When Nb3AsP2 [C2] is calculated with DFT (PBE), the calculated band gap is 0.00 eV.
We ran DFT (PBEsol) on MnKAs [P4/nmm, No. 129] and found that its bulk modulus is 23 GPa.
We ran DFT (PBE) on hexagonal MgCsCl3 (-3% biaxial strain in the (0001) plane) and found that its lattice constant a is 7.211 Å, its lattice constant c is 6.293 Å, its density is 3.088 g/cm³, its mean distance to the nearest neighbour is 2.733 Å, its shortest distance from Cl to its first shell of neighbours is 2.514 Å and its longest distance from Cl to its first shell of neighbours is 2.514 Å. When unstrained MgCsCl3 (P63/mmc) is measured, a = 7.26, c = 6.18 Å (single crystal, single-crystal X-ray diffraction). When unstrained MgCsCl3 (hexagonal, CsNiCl3 type, P63/mmc) is measured, the density is 3.07 g/cm³ (single crystal, directly measured density).
We ran SCAN on AlCo2Ti [P4/mmm, No. 123] (-2.4% uniaxial strain along [001]) and found that its density of states within about 0.2 eV of the Fermi level is 0.643 states/eV per atom and its mean Fermi velocity is 3.177 10⁵ m/s.